## VOCl [Pmmn, No. 59]
PBEsol results
lattice constant a: 3.155 Å
c-axis length: 7.983 Å
experiment: a = 3.295 Å (powder X-ray Rietveld refinement, on the paper's own axes)

## Ba(IO3)2·H2O [C2/c]
r²SCAN+D4 results
lattice constant a: 13.136 Å
lattice constant b: 7.947 Å
c-axis length: 9.001 Å
crystallographic angle β: 131.29 degrees
experiment: b = 7.981 Å (single crystal, 295 K, single-crystal X-ray diffraction, on the paper's own axes)

## Sn₂RbBr₅ [I4/mcm, No. 140]
r²SCANh results
lattice constant a: 8.480 Å
c-axis length: 15.018 Å
experiment: a = 8.433, c = 14.735 Å (tetragonal, (NH4)Pb2Br5 type, 295 K, neutron powder diffraction)

## L21 SnCuRh₂
SCAN results
lattice constant a: 6.137 Å
experiment: a = 6.146 Å (L21 Heusler, powder, 298 K)

## tetragonal SnO
r²SCAN0 results
lattice constant a: 3.771 Å
c-axis length: 4.982 Å
experiment: a = 3.802, c = 4.836 Å (diffraction)

## AuYGe [P6₃mc, No. 186]
B3LYP results
lattice constant a: 4.489 Å
c-axis length: 7.510 Å
experiment: a = 4.406, c = 7.301 Å (single crystal, 295 K, single-crystal X-ray diffraction)

## Nb₂K₃AsSe₁₁ [Cc, No. 9]
rev-vdW-DF2 results
lattice constant a: 14.899 Å
lattice constant b: 12.901 Å
c-axis length: 9.890 Å
crystallographic angle β: 100.05 degrees

## Fe₂GeO₄ [Fd-3m, No. 227]
MS2 results
lattice constant a: 8.093 Å
experiment: a = 8.411 Å (spinel)

## rutile-type FeF₂
HSE06+D3 results
remark: D3 may have made this false
lattice constant a: 4.683 Å
c-axis length: 3.300 Å
experiment: a = 4.696, c = 3.308 Å (rutile, single crystal, 298 K, single-crystal X-ray diffraction)

## Cd₄As₂Br₃ [Pa-3, No. 205]
LDA results
lattice constant a: 12.418 Å
experiment: a = 12.625 Å (150 K, diffraction)

## TiFe₂O₄ [Imma, No. 74]
HSE06+D3 results
remark: D3 may have made this false
lattice constant a: 5.801 Å
lattice constant b: 5.909 Å
c-axis length: 8.827 Å

## tetragonal InTlSe₂
vdW-DF2 results
lattice constant a: 8.527 Å
c-axis length: 7.212 Å
experiment: a = 8.084, c = 6.844 Å (TlSe type, 298 K, X-ray powder diffraction)

## In₂SrAs₂ [P6₃/mmc, No. 194]
optB88-vdW results
lattice constant a: 4.288 Å
c-axis length: 18.197 Å
experiment: a = 4.215, c = 18.067 Å (hexagonal)

## V₂CuS₄ [Fd-3m, No. 227]
r²SCANh results
lattice constant a: 9.887 Å
experiment: a = 9.824 Å (spinel)

## hexagonal Sc3In [P63/mmc]
optB88-vdW results
lattice constant a: 6.362 Å
c-axis length: 5.192 Å
experiment: a = 6.421, c = 5.183 Å (D0_19)

## rutile ZnF₂
r²SCANh results
lattice constant a: 4.693 Å
c-axis length: 3.120 Å
experiment: a = 4.705, c = 3.134 Å (diffraction)

## D024 Pd₃Zr [P6₃/mmc, No. 194]
HSE06 results
lattice constant a: 5.632 Å
c-axis length: 9.270 Å
experiment: a = 5.612, c = 9.235 Å (DO24)

## TlAsS2 [P21/c]
PBEsol results
lattice constant a: 6.053 Å
lattice constant b: 11.254 Å
c-axis length: 12.136 Å
crystallographic angle β: 104.67 degrees

## V₂Ba₂Te₂O₁₁ [P2₁/m, No. 11]
PBE+D3 results
lattice constant a: 7.506 Å
lattice constant b: 7.697 Å
c-axis length: 9.603 Å
crystallographic angle β: 93.75 degrees

## VYO₄ [I4₁/amd, No. 141]
LDA results
lattice constant a: 7.036 Å
c-axis length: 6.186 Å
experiment: a = 7.119, c = 6.29 Å (X-ray powder diffraction)

## CsOH [Cmc2₁, No. 36]
r²SCAN+D3 results
lattice constant a: 4.306 Å
lattice constant b: 11.342 Å
c-axis length: 4.458 Å

## alpha-Mg3Bi2 [P-3m1]
BEEF-vdW results
lattice constant a: 4.748 Å
c-axis length: 7.521 Å
experiment: a = 4.666, c = 7.401 Å (D5_2 (La2O3 type))

## osbornite (TiN)
optB86b-vdW results
lattice constant a: 4.226 Å
experiment: a = 4.246 Å (298 K, powder XRD)

## CdCl2-type CoCl₂
optB88-vdW results
lattice constant a: 3.525 Å
c-axis length: 17.102 Å
experiment: a = 3.54 Å (CdCl2 type)

## chalcopyrite CdSiAs₂ [I-42d, No. 122]
rVV10 results
lattice constant a: 6.007 Å
c-axis length: 11.134 Å
experiment: a = 5.884, c = 10.882 Å (chalcopyrite, 298 K)

## rock salt UO
revTPSS results
lattice constant a: 4.814 Å
experiment: a = 4.93 Å (cF8)

## MgFe2O4 [Imma]
revPBE results
lattice constant a: 5.971 Å
lattice constant b: 6.036 Å
c-axis length: 8.424 Å

## half-Heusler NiYSb
PBE0 results
lattice constant a: 6.316 Å
experiment: a = 6.312 Å (diffraction)

## orthorhombic Bi₂S₃
PBE results
lattice constant a: 11.852 Å
lattice constant b: 4.020 Å
c-axis length: 11.184 Å
experiment: a = 11.322 Å (powder X-ray diffraction, on the paper's own axes)

## ZrCl₄ [P2/c, No. 13]
r²SCANh results
lattice constant a: 6.512 Å
lattice constant b: 7.617 Å
c-axis length: 6.280 Å
crystallographic angle β: 108.28 degrees
experiment: a = 6.361, b = 7.407, c = 6.256 Å (X-ray diffraction, on the paper's own axes)

## PrH2 [Fm-3m]
AM05 results
lattice constant a: 5.505 Å
experiment: a = 5.517 Å (fcc)

## ZnLi₂Ge [F-43m, No. 216]
revPBE+D3 results
lattice constant a: 5.943 Å
experiment: a = 6.14 Å